First-principles data

Compound & Symmetry & System & Method & Remark & Result & lab value \\
\hline
B2 NiMn & Pm-3m & - & LDA (VWN) & - & density of states within about 0.2 eV of the Fermi level 0.865 states/eV per atom; mean Fermi velocity 3.139 10⁵ m/s; spin polarisation near the Fermi level -54.83 %; largest spin moment on one atom 3.329 μB & - \\
PbGe2Cl6 & C2/m & -1% uniaxial strain along [100] & optB88-vdW & - & hole mass (harmonic mean over directions) 2.531 m_e & - \\
manganese rhenium boride MnReB8 & P2/m, no. 10 & fixed MnFeB8 cell & r2SCAN & - & mean distance to the nearest neighbour 1.748 Å; mean distance from the Re site to its 12 nearest neighbours 2.187 Å & - \\
Zn3SeTe2 & C222, no. 21 & (001) in-plane biaxial strain of +1.5% & PBEsol & - & volume 24 Å³ per atom & - \\
sodium indium titanium chloride NaIn2TiCl6 & R-3, no. 148 & - & PBEsol & - & density of states within about 0.2 eV of the Fermi level 0.712 states/eV per atom; spin polarisation near the Fermi level 100 %; largest spin moment on one atom 0.864 μB & - \\
intermetallic CuAl6 & C2/m, no. 12 & - & PBEsol & - & density of states within about 0.2 eV of the Fermi level 0.357 states/eV per atom & - \\
Nb2TiSiC4 & P3m1, no. 156 & - & MACE-MPA-0 (machine-learned potential) & - & volume 13 Å³ per atom & - \\
MgPb3Se2Te2 & R3m & -3% biaxial strain in the (10-10) plane & HSE06 & - & volume 29 Å³ per atom & - \\
C4H8N2O2Se & P-1, no. 2 & - & r²SCAN+D3(BJ) & doubtful: the cell may not be fully relaxed & hole mass (harmonic mean over directions) 3.695 m_e & - \\
AmI3 & P63/m & - & r2SCAN & doubtful & density of states within about 0.2 eV of the Fermi level 1.326 states/eV per atom; spin polarisation near the Fermi level 98.80 %; elastic constant C11 10.53 GPa; elastic constant C12 16.17 GPa; elastic constant C13 17.71 GPa; elastic constant C33 39.08 GPa & - \\
LiNbO2 & P63/mmc & -3% uniaxial strain along [1-100] & PET-OMAD-S (machine-learned potential) & - & volume 9 Å³ per atom & unstrained LiNbO2 (P63/mmc): volume 9.66 Å³/atom (diffraction) \\
lead tin sulfide PbSnS2 & Amm2, no. 38 & (001) in-plane biaxial strain of -1% & optB88-vdW & - & hole mass (harmonic mean over directions) 0.215 m_e & - \\